Calculated properties

According to rVV10, WTaS2Te2 [P3m1, trigonal] has a density of states at the Fermi level of 0.790 states/eV per atom.
According to GGA-PBE, hexagonal WC [P-6m2] has a density of states at the Fermi level of 0.147 states/eV per atom.
At the GGA-PBEsol level, Nb2SeC [Imm2] shows a density of states at the Fermi level of 0.220 states/eV per atom and a mean Fermi velocity of 3.703 10⁵ m/s.
According to r²SCAN, Pd2HgAg [C2/m, monoclinic] has a density of states at the Fermi level of 0.446 states/eV per atom.
According to rev-vdW-DF2, WNbS2Te2 [P3m1, trigonal] (-3% [11-20] uniaxial strain) has a density of states at the Fermi level of 0.896 states/eV per atom, an energy relative to the unstrained cell of 8.872 meV/atom and a uniaxial stress, positive in tension of -3.996 GPa.
At the GGA-PBE level, MoCoNi [I4mm, tetragonal] shows a density of states at the Fermi level of 1.102 states/eV per atom, a mean Fermi velocity of 3.172 10⁵ m/s, a spin polarisation near the Fermi level of -29.18 % and a largest spin moment on one atom of 0.968 μB.
At the WC level, PtNi2GaAl2 [Cmmm, orthorhombic] shows a density of states at the Fermi level of 0.377 states/eV per atom.
According to GGA-PBE, delta-vanadium(III) nitride has a density of states at the Fermi level of 0.933 states/eV per atom, a mean Fermi velocity of 4.204 10⁵ m/s, a shear modulus (Hill average) of 158.0 GPa, a Young's modulus (Hill average) of 406.2 GPa, an elastic constant C11 of 617.1 GPa and an elastic constant C12 of 164.9 GPa. Experiment gives it a shear modulus of 142 GPa (NaCl type) and a Young's modulus of 380 GPa (cubic, 298 K). Experiment gives VN (Fm-3m) a C11 of 533 GPa (film, line-focus acoustic microscopy). Experiment gives VN (cubic, Fm-3m) a C12 of 121 GPa (epitaxial single-crystal film on MgO(001), 1.2 um thick, SAW velocity directional variation).
At the PBE+D3(BJ) level, Cs2AuSbCl6 [P4/mmm, tetragonal] (P = 1 GPa) (remark: doubtful) shows a density of states at the Fermi level of 0.167 states/eV per atom.
According to SCAN, Al2PSb [R-3m, rhombohedral] has a density of states at the Fermi level of 0.328 states/eV per atom.
At the rev-vdW-DF2 level, RuRh [P2/m] (+2.25% biaxial strain in the (010) plane, other dimensions held) shows a density of states at the Fermi level of 1.198 states/eV per atom.
According to r2SCAN+SOC, L12 PdCu3 [Pm-3m] (remark: doubtful) has a density of states at the Fermi level of 0.407 states/eV per atom and a mean Fermi velocity of 6.754 10⁵ m/s.
At the MS2 level, CoNiGeSi [P21] shows a density of states at the Fermi level of 0.464 states/eV per atom.
At the DFT-LDA level, TiGeSe4 [P2/m, monoclinic] shows a density of states at the Fermi level of 0.355 states/eV per atom.
According to r²SCAN, PbGe [F-43m, cubic] (P = 4.5 GPa) has a density of states at the Fermi level of 0.111 states/eV per atom.
At the GGA-PBE level, V5CN4 [I4/m, tetragonal] shows a density of states at the Fermi level of 0.769 states/eV per atom.
At the revPBE level, MgCoTe2 [P-4m2, tetragonal] (remark: not the ground state) shows a density of states at the Fermi level of 0.186 states/eV per atom and a mean Fermi velocity of 1.136 10⁵ m/s.
At the PBEsol+SOC level, TiMo [Cmmm, orthorhombic] shows a density of states at the Fermi level of 1.190 states/eV per atom and a mean Fermi velocity of 4.317 10⁵ m/s.
According to GGA-PBE, PdAuSn8 [C222, orthorhombic] (P = 8 GPa) (remark: doubtful) has a density of states at the Fermi level of 0.402 states/eV per atom.
According to r²SCAN, TlBPAs [R3m] has a density of states at the Fermi level of 0.083 states/eV per atom.
According to PBE+D3(BJ), NbMoS2Se2 [P-6m2, hexagonal] (P = 6 GPa) has a density of states at the Fermi level of 0.537 states/eV per atom.
At the GGA-PBE level, Al4C2Ge [R3m, rhombohedral] (P = 9 GPa) (remark: doubtful: the k-mesh, or the interpolation on it, may be too coarse) shows a density of states at the Fermi level of 0.353 states/eV per atom.
At the GGA-PBEsol level, Ba2TiNbSe6 [P-3m1, trigonal] (remark: doubtful) shows a density of states at the Fermi level of 0.143 states/eV per atom.
According to GGA-PBE, HfCoPtSi2 [I-4m2, tetragonal] has a density of states at the Fermi level of 0.537 states/eV per atom.